* Hf2NbSnS8 [P2/m], -2% uniaxial strain along [001]: HSE06+D3(BJ) theoretical E$_{gap}$ 0.0 eV
* C$_{34}$H$_{26}$ [P-1], P = 1 GPa: DD-RSH-CAM theoretical E$_{gap}$ 3.0 eV
* NbMo$_2$Pt$_2$Ga$_6$ [Cm]: optB88-vdW theoretical E$_{gap}$ 0.0 eV
* HfSn2TiS8 [C2/m], +2.4% biaxial strain in the (001) plane: r2SCANh theoretical E$_{gap}$ 0.8 eV
* Cs$_2$RbTl$_3$I$_6$ [C2/m], (001) in-plane biaxial strain of -2.4%: PBE0 theoretical E$_{gap}$ 4.6 eV
* In$_4$NP$_2$As [P3m1]: MS2 theoretical E$_{gap}$ 0.0 eV
* RhNiAgTi$_3$ [Amm2]: GGA-PBEsol theoretical E$_{gap}$ 0.0 eV
* C7H7NO2S4 [P21/c], at 1 GPa: HSE06+D3 theoretical E$_{gap}$ 2.1 eV
* GeCN$_2$ [P6$_3$/mmc]: vdW-DF-cx theoretical E$_{gap}$ 0.3 eV
* CaCoSn$_2$ [P4/nmm], P = 6 GPa: PBEsol+SOC theoretical E$_{gap}$ 0.0 eV
* BaSrCdLaTe$_4$ [P2/m]: WC theoretical E$_{gap}$ 0.0 eV
* TlCuCdS$_2$ [P2/c]: Hartree-Fock theoretical E$_{gap}$ 7.0 eV
* CaTiCl$_6$ [R-3]: LDA theoretical E$_{gap}$ 1.9 eV
* SnGe$_7$C$_2$ [I-4m2], [100] axis strained uniaxially by +1.5%: MGGAC theoretical E$_{gap}$ 0.0 eV
* AgGa$_3$AsPSe$_2$ [P1]: M11 theoretical E$_{gap}$ 5.6 eV
* BaNa$_2$GeSSe$_3$ [P1]: HSE theoretical E$_{gap}$ 2.7 eV
* CsPbInBr$_5$Cl [P1], P = 1.5 GPa: HSE theoretical E$_{gap}$ 3.5 eV
* C$_8$H$_9$NSe [P-1], P = 1.5 GPa: DD-RSH-CAM theoretical E$_{gap}$ 3.7 eV
* YTiF$_6$ [Fm-3m]: revTPSS theoretical E$_{gap}$ 0.0 eV
* RbAgBr$_3$ [I4/m], [100] axis strained uniaxially by +2%: HSE theoretical E$_{gap}$ 0.0 eV
* AgAlSTe [Cc], ordering with P1 symmetry, 67% of pairs unlike: HSE06@PBE theoretical E$_{gap}$ 2.4 eV
* Bi$_2$OS$_2$ [P4/nmm], (001) in-plane biaxial strain of -2.25%: HSE06+D3 theoretical E$_{gap}$ 1.3 eV; vs experimental value: Bi2OS2 (P4/nmm): optical gap 0.99 eV (from a Tauc plot that assumes a direct transition, at an unstated temperature, by diffuse reflectance, on a powder)
* CoNi$_2$Si$_2$ [I4/mmm]: rSCAN theoretical E$_{gap}$ 0.0 eV
* ZnGe$_2$O$_5$ [P-1]: r²SCAN theoretical E$_{gap}$ 2.8 eV
* C$_{16}$H$_{11}$IO [P1]: r2SCAN+D3(BJ) theoretical E$_{gap}$ 2.3 eV
* CuCoSnSe$_4$ [Imma], (001) in-plane biaxial strain of +2%: HSE theoretical E$_{gap}$ 0.8 eV
* PtCuO$_2$ [P2/m]: GGA-PBEsol (remark: doubtful: the gap is so narrow that the bands may be crossed or inverted) theoretical E$_{gap}$ 0.1 eV
* L12 VRh$_3$: HSE theoretical E$_{gap}$ 0.0 eV
* LiAuCl2 [R-3m]: QSGW theoretical E$_{gap}$ 6.2 eV
* Y$_3$AlTe$_6$ [R-3], P = 1 GPa: GW (G0W0 from HSE06) theoretical E$_{gap}$ 1.2 eV
* magnesium metagermanate [P2$_1$/m], P = 2 GPa: LDA theoretical E$_{gap}$ 3.2 eV; vs experimental value: MgGeO3 (Pbca) at ambient pressure: optical gap 5.68 eV (polycrystal, 295 K, diffuse reflectance)
* CuZrP2 [P4/nmm], at 3 GPa: MN12-SX theoretical E$_{gap}$ 0.0 eV